Computed values

Ta3CN2 in R32, No. 155 by LDA (VWN) (remark: doubtful: it includes the strain energy of another functional's geometry) -> energy of mixing ΔE_mix (reference states: TaN and TaC, both in space group P-6m2) -35.13 meV per atom
rutile MgF2 in P42/mnm, O substituting for F, under -2.4% of biaxial strain in the (001) plane, 12.5% O by GGA-PBEsol -> total spin moment per cell 1 Bohr magnetons, largest local spin magnetic moment μ_spin 0.712 Bohr magnetons
Sn6C5Ge in P3m1, No. 156, N_C center (site 5 of 5), substitution level 1/15 by r²SCAN (remark: doubtful: it includes the strain energy of another functional's geometry) -> energy of substitution -0.14 eV
Pb3C2Ge in P3m1 by GGA-PBE -> DOS near E_F (about ±0.2 eV) 0.240 states/eV per atom
cadmium chloride (CdCl2) in P-4m2, No. 115, sheet, 5 monolayers by DFT-LDA -> cleaving energy 0.27 J m-2
Al5P2As3(100) slab in I-4m2, No. 119, film 5.9 angstroms in thickness by HSE -> electron affinity χ 4.89 eV
Ge2Se3S in P1, No. 1 by GGA-PBE -> V/N 33.0 Å³/atom
GeSc2Te4 in I-4m2, No. 119, Pb_Sc center (site 2 of 2), substitution level 1/10 by GGA-PBE -> a 5.959 Å, cell parameter along the c axis 11.87 Å, mean dopant-site bond length (CN = 6) 3.181 Å, volume change per atom 2.273 %
Pt-Cu compound PtCu2 in P21/m, No. 11 by r²SCAN -> a 4.462 Å, b-axis lattice constant 2.718 Å, cell parameter along the c axis 6.417 Å, theoretical density 13.75 g/cm^3, mean nearest-neighbour distance 2.565 Å, β (conventional cell) 91.06 °
Bi2Sb2SeS3Te2 in Pm, No. 6 by PBE+D3(BJ) -> a 7.110 Å, b-axis lattice constant 4.100 Å, cell parameter along the c axis 9.774 Å, theoretical density 6.554 g/cm^3, mean nearest-neighbour distance 2.794 Å, β (conventional cell) 103.9 °
B1 NaCl(001) slab, film 11.2 angstroms in thickness by GGA-PBEsol -> mean nearest-neighbour distance 2.779 Å, film thickness t from the outermost nuclear positions 8.497 Å, shortest interatomic distance 2.759 Å
zirconium vanadium tungsten silicide (Zr2VW3Si3) in Amm2, No. 38 by PET-OMat-S (machine-learned potential) -> K_0 195 GPa
lanthanum scandium oxide (LaScO3) in C2/m, No. 12 by MACE-MPA-0+D3(BJ) (machine-learned potential) -> ω_max(Γ) of the simulation cell 601.0 cm⁻¹
zirconium titanium tantalum nitride (ZrTi2Ta2N5) in Immm, No. 71 by GGA-PBE -> theoretical density 9.678 g/cm^3, mean nearest-neighbour distance 2.174 Å, a 3.104 Å, b-axis lattice constant 4.398 Å, cell parameter along the c axis 15.56 Å, mean bond length at the Ta site for 6-fold coordination 2.199 Å
cubic GaP by GGA-PBEsol -> K_0 85 GPa [measured: bulk modulus = 88 GPa (293 K)]
TiO2 in Pnma by Buckingham (force field) (remark: doubtful: it relaxed to a cell whose proportions differ from the given one's by over 8%) -> V/N 17.2 Å³/atom [measured: TiO2 (P42/mnm): volume = 10.40 Å³/atom (diffraction)]
Zn3CdO4 in P-43m by SevenNet-l3i5 (machine-learned potential) -> polycrystalline shear wave velocity 2.304 km/s, θ_D^el 325.8 K
tetradymite-type Bi2Se2Te by MACE-MPA-0+D3(BJ) (machine-learned potential) -> V/N 30.2 Å³/atom [measured: volume = 29.43 Å³/atom (diffraction)]
Cd2PCl in R3m, (11-20) surface, 8.6 Å film by r²SCAN -> electron affinity χ 4.19 eV
tin cadmium telluride (SnCdTe2) in R-3m, No. 166, (11-20) surface, film 4.4 angstroms in thickness by MACE-MPA-0 (machine-learned potential) -> surface energy 0.09 J m-2
TiAg3 in Imm2 by GGA-PBE -> theoretical density 8.759 g/cm^3, mean nearest-neighbour distance 2.864 Å, a 2.864 Å, b-axis lattice constant 9.732 Å, cell parameter along the c axis 5.054 Å, mean bond length at the Ti site for 12-fold coordination 2.923 Å
tin silicide (SnSi3) in Fmm2, No. 42, (010) surface, H-terminated 19.2 Å slab by revPBE (remark: doubtful: it includes the strain energy of another functional's geometry) -> surface energy referenced to the bulk and molecular H2 0.348 J m-2
diamond cubic Si in Fd-3m, (110) surface, 9.7 Å film, hydrogen-capped by SCAN -> electron affinity χ 3.59 eV
indium aluminum gallium oxide (In2AlGaO6) in R3, No. 146 by RPBE (remark: doubtful: it includes the strain energy of another functional's geometry) -> energy of mixing ΔE_mix (reference states: InGaO3 and InAlO3, both in space group R3c) 3.833 meV per atom
TaNb2C3 in Immm, (001) surface, 14.3 Å film by PET-OMAD-S (machine-learned potential) -> surface energy 3.14 J m-2
AgCuAl in I4mm by GGA-PBE -> K_0 111 GPa
niobium molybdenum boride (NbMoB4) in P6/mmm, No. 191, (11-20) surface, film 9.2 angstroms in thickness by SevenNet-l3i5 (machine-learned potential) -> surface energy 1.65 J m-2
Pb5S4Se(11-20) slab in R-3m, No. 166, film 4.2 angstroms in thickness by GGA-PBE -> electron affinity χ 3.04 eV
Cd-Al compound CdAl5 in P2/m, No. 10 by DFT-LDA -> DOS near E_F (about ±0.2 eV) 0.394 states/eV per atom
w-BAs, Te_As center, substitution level 1/18 by GGA-PBE -> a 3.420 Å, cell parameter along the c axis 5.609 Å, mean dopant-site bond length (CN = 4) 2.248 Å, volume change per atom 1.819 %
Cs2Ga2Br3Cl3 in Fmm2, No. 42 by DFT-LDA (remark: doubtful: it includes the strain energy of another functional's geometry) -> formation energy from the elements -1.68 eV atom⁻¹
Hf2Mo2SeTe7 in Pm, No. 6 by DFT-LDA -> DOS near E_F (about ±0.4 eV) 0.349 states/eV per atom